Computed values

formula	space group	system	lab value	method	remark	volume [Å3/atom]
Cs2MgPbSe3S	Cm, No. 8	-	-	DFT-HSE06	-	34
Y2Ga2AlAs5	R3m, No. 160	-	-	LC-ωPBE	-	26
CsK2Rb2F5	C2/m, No. 12	under uniaxial strain of -1% in the [001] direction	-	DFT-r2SCAN	-	22
HgHfCl6	R-3	+1.5% uniaxial strain along [0001]	-	DFT-PBEsol	-	25
Mg2CdO3	P-3m1	-	-	AM05	-	11
InB2N3	P3m1, No. 156	-	-	SevenNet-l3i5 (machine-learned potential)	-	9
HfAgCu	I4mm, No. 107	-	-	DFT-r2SCAN	-	17
Al5P2As2Sb	Imm2, No. 44	at a pressure of 4 GPa	-	GFN1-xTB (tight binding)	-	21
Mo2CuB2	Immm, No. 71	-	-	DFT-r2SCAN	-	10
BaTiTa2O8	P-3m1	-	-	DFT-PBEsol	-	17
LiRuIn2	Fm-3m, No. 225	-	volume 16.69 Å³/atom (diffraction)	MACE-MPA-0 (machine-learned potential)	-	17
B19 TiAu	Pmma, No. 51	-	TiAu (Pm-3m): volume 17.23 Å³/atom (diffraction)	DFT (LDA)	-	16
Nb6C2O3N	Cm, No. 8	-	-	DFT-r2SCAN	-	12
Ti2WPd	P4/mmm, No. 123	-	-	LAK	-	16
Mg2ZnN2	I4/mmm, No. 139	-	-	PET-OMat-S (machine-learned potential)	-	12
P2S3	P21/c, No. 14	-	-	rVV10	-	23
Mg4Hg2Se2TeS3	C2, No. 5	-	-	DFT-PBEsol	-	26
W3Cr5	P4/mmm, No. 123	-	-	DFT-HSE06	-	13
SrTa2S4O2	C2, No. 5	-	-	DFT-HSE06	-	21
AlB2-type YSi2	-	-	volume 17.53 Å³/atom (diffraction)	DFT-HSE06	-	19
La3FeSn	P4mm, No. 99	-	-	DFT-r2SCAN	-	29
LiCuGa2Se4	I-42m, No. 121	-	-	DFT-PBEsol	-	22
RbYS2	P63/mmc	-	RbYS2 (R-3m): volume 26.95 Å³/atom (302 K, diffraction)	DFT (LDA)	-	25
γ-GaSe	R3m	-	GaSe (P63/mmc): volume 24.24 Å³/atom (diffraction)	DFT (LDA)	-	23
ordered In0.75Al0.25N	P-43m, No. 215	(001) in-plane biaxial strain of -1%	-	r²SCAN+rVV10	-	14
SrNbNO2	P4mm, No. 99	-	-	Hartree-Fock	doubtful: it relaxed to a cell whose proportions differ from the given one's by over 8%	15
TeBiI	P3m1, No. 156	-	-	PET-MAD-S 1.6+D3(BJ) (machine-learned potential)	-	38
ordered Cd0.2Hg0.8Te	R3m, No. 160	-	-	DFT-HSE06	-	35
Cd2ScIn3O8	R-3m	-	-	DFT (LDA)	-	13
BaCaB2O5	C2, No. 5	-	-	SevenNet-0 (machine-learned potential)	-	14
rock-salt SrO	Fm-3m	+0.5% uniaxial strain along [110]	unstrained SrO (Fm-3m): volume 14.99 Å³/atom (diffraction)	PET-OMAD-S (machine-learned potential)	-	17
MgIr2Ga	P4/mmm	-1.5% biaxial strain in the (100) plane	-	PET-OMAD-S (machine-learned potential)	-	14